| formula | space group | case | experiment | method | result |
|---|---|---|---|---|---|
| epsilon-FeSi | P2_13 | - | shear modulus = 116.5 GPa (ultrasonic interferometry with synchrotron X-rays), Young's modulus = 310 GPa | r2SCAN+rVV10 | G-modulus 138 GPa; tensile modulus 337 GPa |
| monoclinic Cu2Al2Se3S | C2 | - | - | DD-r2SCANH with spin-orbit coupling | calculated Eg 2.72 eV |
| cubic Ba6CeO8 | Fm-3m | - | - | DD-r2SCANH with spin-orbit coupling | Eg^dir − Eg (DD-r2SCANH) 0.03 eV |
| Ag2ZnSiSe3S | Cm | (001) surface | - | r2SCAN+rVV10 | semilocal IP 4.70 eV; semilocal EA 3.65 eV |
| alpha-Ti3AlC2 (10-10) surface | - | - | - | DFT-LDA | WF 4.17 eV |
| 3R-Nb2CS2 (0001) surface | - | - | - | r2SCAN+D4 | WF 5.76 eV |
| orthorhombic PbB4O7 | Pmn2_1 | - | - | DFT (r2SCAN) | ε(0) 16.1 |
| GeS | R3m | - | GeS (Pnma): cohesive energy = 715 kJ/mol (heats of formation); GeS (amorphous): density = 3.31 g/cm³ (red-brown form, specific gravity) | r2SCAN+rVV10 | ρ_calc 4.23 g/cm³; cohesive energy per atom 3.77 eV per atom |